DFT results

HfFePd6 (space group P4/mmm, #123)
functional: HSE03
remark: not the ground state
spin polarization P close to the Fermi level: -11.86 %
largest single-site spin moment (m_max): 3.898 Bohr magnetons

Ti2FeIr2CuGa2 (space group P-4m2, #115), P-4m2 order with 100% unlike pairs
functional: DFT-r2SCAN
remark: doubtful
spin polarization P close to the Fermi level: 19.79 %
largest single-site spin moment (m_max): 1.595 Bohr magnetons

Eu2Rh2Al8SiGe3 (space group I4mm, #107), at 4 GPa
functional: DFT-PBEsol
remark: doubtful
spin polarization P close to the Fermi level: 62.99 %

vanadium monoselenide (VSe) (space group P6_3/mmc, #194), -2% biaxial strain in the (0001) plane
functional: DFT-r2SCAN
remark: not the ground state
spin polarization P close to the Fermi level: 49.60 %
largest single-site spin moment (m_max): 2.704 Bohr magnetons
strain energy: 7.481 meV atom⁻¹
⟨σ∥⟩ (tension positive): -3.163 GPa

ErTiSi (space group P4/nmm, #129), +2.4% biaxial strain in the (110) plane
functional: WC
spin polarization P close to the Fermi level: -84.70 %
largest single-site spin moment (m_max): 2.506 Bohr magnetons
measured: unstrained ErTiSi (P4/nmm): ordered moment 8.4 μB (for Er, 2 K, neutron powder diffraction)

Co2RuAl4 (space group R3m, #160)
functional: DFT-r2SCAN
spin polarization P close to the Fermi level: -13.44 %
largest single-site spin moment (m_max): 1.818 Bohr magnetons

NaAu3MnTe4 (space group P-43m, #215), on the lattice of NaAu3TiTe4
functional: DFT (LDA)
spin polarization P close to the Fermi level: 43.38 %
largest single-site spin moment (m_max): 3.390 Bohr magnetons

Hf3VSe8 (space group R-3m, #166)
functional: r2SCAN+D3(BJ)
spin polarization P close to the Fermi level: 66.96 %

Au5CoNi2 (space group I4/mmm, #139)
functional: DFT-PBEsol
spin polarization P close to the Fermi level: -70.41 %
largest single-site spin moment (m_max): 1.790 Bohr magnetons
magnetocrystalline anisotropy energy (MAE, easy axis positive): 0.027 meV atom⁻¹
MAE density (easy axis if positive): 0.293 MJ/m³
M_orb for the most magnetic atomic species: 0.128 Bohr magnetons

lithium iron(III) oxide (LiFeO2) (space group I4_1/amd, #141), spins parallel
functional: MS0
spin polarization P close to the Fermi level: -47.55 %

Fe6Sc2N (space group P4/mmm, #123), on the lattice of Fe6Ga2N
functional: DFT-PBEsol
spin polarization P close to the Fermi level: -29.90 %
largest single-site spin moment (m_max): 2.052 Bohr magnetons
magnetocrystalline anisotropy energy (MAE, easy axis positive): 0.011 meV atom⁻¹
MAE density (easy axis if positive): 0.171 MJ/m³
M_orb for the most magnetic atomic species: 0.048 Bohr magnetons

ZrW3CrN5 (space group R3m, #160)
functional: DFT-r2SCAN
spin polarization P close to the Fermi level: 12.61 %
largest single-site spin moment (m_max): 2.832 Bohr magnetons

Pb3Ni2O5 (space group Cmmm, #65)
functional: DFT-r2SCAN
remark: doubtful
spin polarization P close to the Fermi level: -32.58 %

HfNi7 (space group P-6m2, #187)
functional: DFT-PBEsol
remark: doubtful
spin polarization P close to the Fermi level: -42.75 %

Cr3Fe (space group Cmcm, #63), -0.8% biaxial strain in the (001) plane
functional: DFT-PBEsol
spin polarization P close to the Fermi level: 50.68 %
largest single-site spin moment (m_max): 1.038 Bohr magnetons
strain energy: 2.184 meV atom⁻¹
⟨σ∥⟩ (tension positive): -3.801 GPa

Fe2AlGe (space group Fmm2, #42), spins ferromagnetic
functional: BEEF-vdW
remark: doubtful
spin polarization P close to the Fermi level: -8.94 %